DFT results

ordered Mg0.6Zn0.4O(100) [C2/m], d_slab = 4.4 Å; SevenNet-0 (machine-learned potential); surface formation energy: 2.20 J m⁻²
K3 Nb2 O9 Ta1 [Amm2], neutral oxygen vacancy (VO) (site 4 of 5), supercell size: 30 atoms, reference: pure elements; PBEsol; formation energy: 5.38 eV
Ru1 Sn2 [I4/mcm]; PBE; D(E) averaged from about 0.4 eV below to about 0.4 eV above EF: 0.629 states/eV per atom
ZrNbN2 [P-6m2]; r2SCAN; D(E) averaged from about 0.4 eV below to about 0.4 eV above EF: 0.378 states/eV per atom
Nb1 O5 Ta1 [P21/m], neutral oxygen vacancy (VO) (site 4 of 4), 28 atoms per supercell; PBE; avg. 1NN radial relaxation around the defect (+ outward, − inward): 0.394 angstrom; largest displacement magnitude among host-lattice atoms: 0.415 angstrom
NiPtCd2Al8 [P2/m]; PET-OMat-S (machine-learned potential); transverse sound velocity vt of the polycrystalline aggregate: 2.347 km/s; Debye temperature from elastic constants: 295.9 K
Hf2ZrSSe5 [Cm]; rev-vdW-DF2; E_form: -1.43 eV per atom
akimotoite (MgSiO3), (0001) surface, d_slab = 13.7 Å; TPSS; E_vac − E_CBM: 0.85 eV
Al2 O7 Si2(001) [C2/c], d_slab = 4.4 Å; PBE (remark: doubtful: it includes the strain energy of another functional's geometry); surface formation energy: 1.39 J m⁻²
B6 Sr1(110) [Pm-3m], d_slab = 8.9 Å; SCAN; work function: 4.95 eV [measured: B6 Sr1 (Pm-3m): work function = 2.67 eV (Richardson constant 0.14 A/cm2K2)]
Cd2HgSeTe2 [Imm2], (010) surface, 4.6 Å film; r2SCAN; E_vac − E_CBM: 3.76 eV
Al4 Ni3 [C2/m]; LDA; D(E) averaged from about 0.2 eV below to about 0.2 eV above EF: 0.500 states/eV per atom
Mo2 Re1 Se8 W1 [Pmm2]; PBE+D3(BJ); E_form: -0.51 eV per atom
Ag3In4Sb [Pm]; PBEsol; K0: 50 GPa
2H-SnS2 [P-3m1], sheet, 2 layers; PBE+D3(BJ); ⟨dNN⟩: 2.584 angstrom; z_max − z_min of the atomic positions: 8.789 angstrom; average interlayer distance d: 5.825 angstrom
ferroelectric NaNO2(010), d_slab = 13.6 Å; r2SCAN; ionization energy: 6.60 eV
CdI2-type IrTe2; PET-MAD-S 1.6 (machine-learned potential); E_form: -0.31 eV per atom
CoNiSi2 [Pmn21], (010) surface, 10.4 Å film; PBEsol; work function: 4.99 eV
hcp Ru [P63/mmc], (10-10) surface, 11.8 Å film; PBE; surface formation energy: 2.97 J m⁻²
Hf1 Rh1 Si1 [P-62m]; MACE-MPA-0 (machine-learned potential); isotropic shear modulus μ (Hill approximation): 86.47 GPa; VRH Young's modulus: 225.4 GPa; C11: 293.0 GPa; C12: 122.1 GPa; C13: 157.3 GPa; C33: 261.5 GPa
Be2Mg2ZnO5 [Imm2]; PBEsol; density: 3.665 g/cm³; ⟨dNN⟩: 1.761 angstrom; lattice constant a: 3.008 angstrom; b-axis lattice constant: 15.58 angstrom; lattice parameter c: 4.101 angstrom; average nearest-neighbor distance around Zn (CN = 4): 1.961 angstrom
rhombohedral GeSe, 2D form, 1L; PBEsol (remark: doubtful); ionization energy: 6.09 eV [measured: GeSe (orthorhombic layered, Pnma): ionisation energy = 5.48 eV (XPS)]
CuNi3 [Pm-3m]; PBEsol; Poisson's ratio (Hill): 0.313; longitudinal wave velocity of the polycrystalline aggregate: 5.981 km/s; transverse sound velocity vt of the polycrystalline aggregate: 3.119 km/s; Debye temperature from elastic constants: 473.4 K
cubic SrF2(110), d_slab = 12.2 Å; HSE06@PBE; E_vac − E_CBM: 0.79 eV